Calculated properties

TiRuSi (No. 62), -2% uniaxial strain along [010] by PET-MAD-S 1.6 (machine-learned potential) -> mean atomic volume 14.3 Å³ per atom [experimental value: unstrained TiRuSi (Ima2): volume 14.16 Å³/atom (diffraction)]
C22H12N2O2S (No. 2), at 2 GPa by rVV10 -> mean atomic volume 9.0 Å³ per atom [experimental value: C22H12N2O2S (P-1) at ambient pressure: volume 10.21 Å³/atom (173 K, diffraction)]
stillwellite-type lead borophosphate, -1.2% biaxial strain in the (10-10) plane by GGA-PBEsol -> mean atomic volume 11.7 Å³ per atom [experimental value: unstrained PbBPO5 (P3121): volume 11.55 Å³/atom (diffraction)]
Ag12CuAu (Cmmm), -0.5% uniaxial strain along [100] by GGA-PBEsol -> mean atomic volume 16.3 Å³ per atom
In3GeBi (No. 11) by HSE -> mean atomic volume 26.6 Å³ per atom
LiAg2PSe4 (No. 82) by SOGGA -> mean atomic volume 23.1 Å³ per atom
CuInSnS4 (No. 74) by r²SCAN -> mean atomic volume 20.8 Å³ per atom
Zn2SSe (No. 8) by Stillinger-Weber (force field) -> mean atomic volume 21.4 Å³ per atom
MnIn2AlO6 (No. 146) by GGA-PBEsol -> mean atomic volume 10.7 Å³ per atom
La6GeSb2 (No. 38) by r²SCAN -> mean atomic volume 32.0 Å³ per atom
coesite (silicon(IV) oxide), -1.6% uniaxial strain along [001] by HSE -> mean atomic volume 11.5 Å³ per atom [experimental value: unstrained SiO2 (C2/c): volume 11.38 Å³/atom (diffraction)]
Ba6Au3Sb2As (No. 12), Immm order by HSE -> mean atomic volume 34.2 Å³ per atom
SnGeSi8 (Imm2), +2% uniaxial strain along [001] by HSE -> mean atomic volume 21.8 Å³ per atom
BaSrZr3O8 (No. 8) by HSE -> mean atomic volume 15.9 Å³ per atom
Cu5AgNi2 (No. 139) by SevenNet-l3i5 (machine-learned potential) -> mean atomic volume 12.3 Å³ per atom
InGaB2As4 (No. 8), at 2.5 GPa by GGA-PBEsol -> mean atomic volume 18.3 Å³ per atom
ScAgCu2F8 (No. 82), +3.6% biaxial strain in the (001) plane by GGA-PBEsol -> mean atomic volume 12.3 Å³ per atom
Sr2BiI (P4/mmm), P2/m order with 67% unlike pairs by SevenNet-0 (machine-learned potential) -> mean atomic volume 38.7 Å³ per atom
Mo4SSe3Te4 (No. 8), at 4 GPa by rev-vdW-DF2 -> mean atomic volume 21.0 Å³ per atom
Mn6GaGe (No. 187) by GGA-PBEsol -> mean atomic volume 11.4 Å³ per atom
Cd4HgSe2Te3 (No. 160), +3.6% uniaxial strain along [11-20] by GGA-PBEsol -> mean atomic volume 32.2 Å³ per atom
Sr2Pd3CuBi4 (No. 115) by GGA-PBEsol -> mean atomic volume 24.7 Å³ per atom
BaSi2 (P4332) by GGA-PBEsol -> mean atomic volume 24.8 Å³ per atom [experimental value: BaSi2 (P-3m1): volume 25.20 Å³/atom (diffraction)]
Ti2Mn2Ir2GaSi (No. 21), spins 120° spiral by GGA-PBEsol -> mean atomic volume 12.9 Å³ per atom
CsTl2NbTe4 (No. 121) by HSE -> mean atomic volume 41.3 Å³ per atom
Cu3Bi (No. 194) by SG4 -> mean atomic volume 15.6 Å³ per atom
HgZn4S3Se2 (No. 44), -2.4% biaxial strain in the (100) plane by GGA-PBEsol -> mean atomic volume 21.1 Å³ per atom
SrCuZnGe2 (No. 119) by HSE12 -> mean atomic volume 19.4 Å³ per atom
Mn2CoMg (F-43m) by LDA (remark: doubtful) -> mean atomic volume 11.5 Å³ per atom
CaSb (No. 194), +1.5% biaxial strain in the (0001) plane by GGA-PBEsol (remark: doubtful: the k-mesh, or the interpolation on it, may be too coarse) -> mean atomic volume 32.4 Å³ per atom
MgGa2Te4 (Ama2) by MACE-MPA-0 (machine-learned potential) -> mean atomic volume 33.6 Å³ per atom
Cu3GeS4 (No. 31) by r²SCAN -> mean atomic volume 18.0 Å³ per atom [experimental value: Cu3GeS4 (C2/c): volume 28.57 Å³/atom (296 K, diffraction)]